{"formula": "tetragonal Ge3Si2Sn", "sg": "I-4m2, #119", "xc": "r2SCAN meta-GGA", "atomic volume [Å³/atom]": 23.6}
{"formula": "cubic AgSe", "sg": "F-43m, #216", "xc": "DFT (PBE)", "atomic volume [Å³/atom]": 26.5}
{"formula": "trigonal FeMnSe2", "sg": "P-3m1, #164", "xc": "PET-OMat-S (machine-learned potential)", "atomic volume [Å³/atom]": 16.2}
{"formula": "tetragonal BiCe2O2", "sg": "I4/mmm, #139", "xc": "DFT (PBEsol)", "atomic volume [Å³/atom]": 20.2, "expt.": "volume = 22.35 Å³/atom (diffraction)"}
{"formula": "Mg5HgSTeSe4", "sg": "Cm", "xc": "MACE-MPA-0 (machine-learned potential)", "atomic volume [Å³/atom]": 28.3}
{"formula": "monoclinic NbO8Ta2Ti", "sg": "C2/m, #12", "xc": "DFT (PBE)", "atomic volume [Å³/atom]": 11.8}
{"formula": "tetragonal MnNiO2", "sg": "P4/mmm, #123", "xc": "PET-OMat-S (machine-learned potential)", "remark": "not the ground state", "atomic volume [Å³/atom]": 10.5}
{"formula": "Cu3Au-type Ag3Au", "xc": "PET-OMAD-S (machine-learned potential)", "atomic volume [Å³/atom]": 16.6}
{"formula": "ScAlN2", "sg": "P4/mmm", "xc": "PET-OMat-S (machine-learned potential)", "atomic volume [Å³/atom]": 10.2}
{"formula": "Be6ZnCdO8", "sg": "Imm2", "xc": "DFT (PBEsol)", "atomic volume [Å³/atom]": 8.9}
{"formula": "tetragonal Fe2MoTi", "sg": "P4/mmm, #123", "xc": "PET-OMat-S (machine-learned potential)", "atomic volume [Å³/atom]": 12.9}
{"formula": "rhombohedral C3Hf2NZr2", "sg": "R-3m, #166", "xc": "PET-MAD-S 1.6 (machine-learned potential)", "atomic volume [Å³/atom]": 12.6}
{"formula": "tetragonal ordered Cs0.5K0.5Br", "sg": "P4/mmm, #123", "xc": "SevenNet-l3i5 (machine-learned potential)", "atomic volume [Å³/atom]": 38.4}
{"formula": "trigonal C3N3Nb3Ta2W", "sg": "P31m, #157", "xc": "r2SCAN meta-GGA", "atomic volume [Å³/atom]": 10.8}
{"formula": "trigonal CoNiPt", "sg": "P3m1, #156", "xc": "DFT (PBE)", "atomic volume [Å³/atom]": 12.9}
{"formula": "orthorhombic PdPtSi2", "sg": "Pmn21, #31", "xc": "PET-MAD-S 1.6 (machine-learned potential)", "atomic volume [Å³/atom]": 14.9}